First-principles data

According to DFT (PBEsol), the (11-20) facet of MnFe3 (space group #166) (6.0 Å film) (remark: doubtful) has a density of states within about 0.2 eV of the Fermi level of 1.806 states/eV per atom.
At the SevenNet-0 (machine-learned potential) level, CuAu-ordered GaP0.5As0.5 (space group #115) shows a shear modulus (Hill average) of 29.72 GPa, a Young's modulus (Hill average) of 77.83 GPa, an elastic constant C11 of 108.1 GPa, an elastic constant C12 of 38.97 GPa, an elastic constant C13 of 53.30 GPa and an elastic constant C33 of 106.5 GPa.
According to LAK, ordered InP0.75Sb0.25 (space group #215) has an energy of formation of -0.4 eV/atom.
At the MACE-MPA-0 (machine-learned potential) level, SrAl2Si2 (space group #164) shows an energy of formation of -0.3 eV/atom.
According to HSEsol, a neutral vacant Sn site (VSn) (site 2 of 2) in ordered SnGe1.5Si0.5N4 (space group #6) (28-atom cell) (remark: doubtful) has a calculated widest gap near the Fermi level of 0.904 eV and a net spin moment of the cell of 4 μB.
At the r2SCAN meta-GGA level, C substituting for B (CB) in LaRu2Al2B (space group #123) (25% C) shows a lattice constant a of 4.194 Å, a lattice constant c of 5.688 Å, a mean distance from the doped site to its 4 nearest neighbours of 2.045 Å and a change in volume per atom of -0.750 %.
According to DFT-LDA, Co2NiRhAg4Cu8 (space group #99) (remark: doubtful: it includes the strain energy of another functional's geometry) has an energy of mixing from CoNiAg2Cu4 and CoRhAg2Cu4 in the P4/nmm structure of 3.216 meV/atom.
At the PET-OMat-S (machine-learned potential) level, the (11-20) facet of TiMoNH (space group #160) (4.4 Å film) shows a surface energy of 2.1 J/m2.
According to PBE+D3(BJ), ordered MoS0.5Se1.5 (space group #8) has a volume of 19 Å³/atom.
According to DFT-LDA, a sheet of CdZnCl2Br2 (space group Cm) (2 layers) has a hole mass (harmonic mean over directions) of 0.773 m_e.
At the DFT (PBEsol) level, Sc substituting for Zr (ScZr) in Zr3CN (space group #148) (1 in 18) shows a density of states within about 0.4 eV of the Fermi level of 0.608 states/eV per atom.
According to DFT (PBE), a neutral vacant Ti site (VTi) in ordered Hf0.25Zr0.5Ti0.25N (space group #160) (32-atom cell, from the pure elements) (remark: doubtful: it includes the strain energy of another functional's geometry) has a defect formation energy of 2.9 eV.
At the DFT (PBE) level, the (11-20) facet of HfSiC2 (space group #160) (6.6 Å film) shows an electron affinity of 3.0 eV.
According to r2SCAN+rVV10, a sheet of MnBi2Te4 (space group R-3m) (1 layer) (remark: not the ground state) has a largest spin moment on one atom of 4.421 μB.
At the DFT-LDA level, the (11-20) facet of ordered GaP0.5Sb0.5 (space group #156) (8.1 Å film) shows an ionization energy of 5.1 eV.
At the r2SCAN+rVV10 level, the (001) surface of MoO2 (space group Fd-3m) (8.1 Å film) (remark: doubtful: it includes the strain energy of another functional's geometry) shows a surface energy of 0.0 J/m2.
At the SevenNet-l3i5+D3(BJ) (machine-learned potential) level, Bi2Sb2Se3Te3 (space group Cm) shows a bulk modulus of 38 GPa.
In the lab, BN (P-6m2) shows an optical gap of 5.83 eV (film, 1 layer, UV-vis absorption). At the optB88-vdW level, a 2D sheet of boron nitride (space group #187) (2 layers) shows a calculated band gap of 4.4 eV.
At the HSE06@PBE level, the (11-20) facet of ordered Ga0.5Al0.5P (space group #156) (7.7 Å film) shows an electron affinity of 3.5 eV.
At the HSE06 hybrid DFT level, Al3B5N8 (space group #8) shows a calculated band gap of 4.7 eV.
According to DFT (PBEsol), Y2ScGaAlN5 (space group #8) has a hole mass (harmonic mean over directions) of 0.492 m_e.
When ZnO (P63mc) is measured, the electron affinity is 4.3 eV (n-type). According to HSE06@PBE, the (110) facet of B3 zinc(II) oxide (8.1 Å film) has an electron affinity of 4.6 eV.
At the PET-OMAD-S (machine-learned potential) level, Mo substituting for W in NbWCN (space group P3m1) (1 in 9) shows a substitution energy of -0.2 eV.
At the DFT (PBE) level, Hf2NbZr2N5 (space group #12) shows an energy of formation of -1.6 eV/atom.
According to DFT (PBE), the (100) facet of indium bismuthide (space group #129) (12.4 Å film) has a mean distance to the nearest neighbour of 3.225 Å, a distance between the film's outermost nuclei of 9.949 Å and a shortest distance between two atoms of 3.173 Å.
In experiments on bulk ZrO2 (phase not stated), the band gap is 5.8 eV. According to DFT-LDA, the (110) facet of anatase-type zirconium dioxide (space group #141) (7.1 Å film) has a calculated band gap of 3.2 eV.
According to rSCAN, Sb substituting for Sn (site 2 of 3) in Ir5Sn7 (space group I4mm) (4.76% Sb) (remark: doubtful) has a density of states within about 0.4 eV of the Fermi level of 0.282 states/eV per atom.
According to MACE-MPA-0 (machine-learned potential), O substituting for C (OC) in cubic zirconium monocarbide (1 in 16) has a substitution energy of -4.0 eV.
According to DFT (PBE), the (110) facet of TiNbGe4 (space group #22) (8.7 Å film) has a work function of 4.1 eV.
At the PBE+U level, ordered Li2TiSi0.5Ge0.5O5 (space group #115) (remark: doubtful: the cell and its end members may not have kept one structure) shows an energy of mixing from Li2TiGeO5 and Li2TiSiO5 in the P4/nmm structure of 2.087 meV/atom.
According to DFT (PBE), the (100) facet of Nb2S5 (space group #5) (15.6 Å film) has a calculated smallest direct gap of 0.775 eV.
At the HSE06@PBE level, the (100) facet of zirconium orthosilicate (space group #119) (7.5 Å film) shows an electron affinity of 2.2 eV.